trigonal AgGaP2Se6 (P-31c, trigonal), two-dimensional crystal, 1 ML by HSE06+D3 -> calculated direct band gap 2.032 eV [lab value: bulk AgGaP2Se6 (α, orthorhombic, Pbca): band gap = 2.6 eV]
monoclinic Ag4Cu2Al7In intermetallic (Pm, monoclinic), pair in the close arrangement by SOGGA11 (remark: doubtful: it includes the strain energy of another functional's geometry) -> pairwise interaction energy ΔE_int (positive = repulsive) -0.100 eV
orthorhombic ordered In0.75Ga0.25As (Amm2, orthorhombic), substitutional cadmium impurity at the indium site (CdIn) (site 2 of 4), site fraction 1/12 by HSE06 hybrid DFT -> calculated widest band gap in the vicinity of the Fermi level 0.347 eV, calculated highest occupied to lowest unoccupied eigenvalue gap 0.000 eV [lab value: undoped In0.75Ga0.25As (alloy, F-43m): band gap = 0.57 eV (12 K, band-to-band photoluminescence peak)]
orthorhombic AgCNS (Pnnm, orthorhombic), substitutional vanadium impurity at the silver site, site fraction 1/8 by r2SCAN meta-GGA (remark: doubtful: it includes the strain energy of another functional's geometry) -> substitutional energy -0.1 eV
monoclinic Ag4Si2TeSe5 (Cm, monoclinic) by GGA-PBEsol -> density of states within about 0.4 eV of the Fermi energy 0.116 states/eV per atom, Ag2SiTe3–Ag2SiSe3 mixing energy (Imm2 endmembers as reference) -6.380 meV/atom
monoclinic Ti5Co2 intermetallic (C2/c, monoclinic), neutral antisite cobalt on the titanium sublattice (CoTi) (13-fold site), cell size N_atoms = 28 by HSE06 hybrid DFT (remark: doubtful: the average over energy may be far from the value at the Fermi level itself, and can even change the other way) -> density of states within about 0.4 eV of the Fermi energy 0.486 states/eV per atom
tetragonal Al2SiS(110) surface (I-42d, tetragonal), film thickness 3.9 Å by WC (remark: doubtful: it includes the strain energy of another functional's geometry) -> surface energy per unit area 0.7 J/m2
trigonal W2S2SeTe (P3m1, trigonal), substitutional arsenic impurity at the tellurium site (AsTe) (site 2 of 2), site fraction 1/6 by HSE06 hybrid DFT (remark: doubtful) -> calculated widest band gap in the vicinity of the Fermi level 0.305 eV
tetragonal Mg7NiO8 (magnesium nickel oxide) (P4/mmm, tetragonal), neutral magnesium vacancy (VMg) (site 1 of 4), pure-element reservoirs, 32-atom supercell by r2SCAN+rVV10 (remark: doubtful: it includes the strain energy of another functional's geometry) -> formation energy 8.1 eV
tetragonal ordered Hf0.5Ti1.5Cu (P4mm, tetragonal), neutral copper vacancy (VCu) (13-fold site), pure-element reservoirs, 24-atom supercell by r2SCAN meta-GGA -> formation energy 1.4 eV
monoclinic MgPd6Ag5 intermetallic (C2/m, monoclinic), neutral palladium vacancy (VPd) (next to 7 Ag, 1 Mg and 4 Pd), cell size N_atoms = 36 by HSE06 hybrid DFT -> density of states within about 0.4 eV of the Fermi energy 0.259 states/eV per atom
cementite (iron carbide) (Pnma, orthorhombic) by HSE06 hybrid DFT -> magnetization M 2.1 μB/atom [lab value: saturation moment per atom = 1.2 μB (cementite, 291 K, average per Fe atom at 18 C)]
tetragonal HfZr2Pd intermetallic (P4/mmm, tetragonal), substitutional nickel impurity at the palladium site (NiPd), site fraction 1/8 by GGA-PBEsol -> substitutional energy 0.8 eV
PrAsO4 (I41/a) by TASK -> largest atomic spin magnetic moment 1.837 μB
monoclinic TiMo8 intermetallic (C2/m, monoclinic) by GGA-PBEsol -> density of states within about 0.2 eV of the Fermi energy 0.567 states/eV per atom, Hill shear modulus 113.6 GPa, Hill Young's modulus EH 297.8 GPa, Poisson's ratio (Voigt–Reuss–Hill average) 0.310, polycrystalline longitudinal sound velocity 6.477 km s⁻¹, isotropic aggregate VS 3.398 km s⁻¹
monoclinic Sc6IrAg5 intermetallic (C2/m, monoclinic), neutral antisite scandium on the silver sublattice (ScAg) (site 2 of 3), pure-element reservoirs, 36-atom supercell by r2SCAN+rVV10 (remark: doubtful: it includes the strain energy of another functional's geometry) -> formation energy 1.2 eV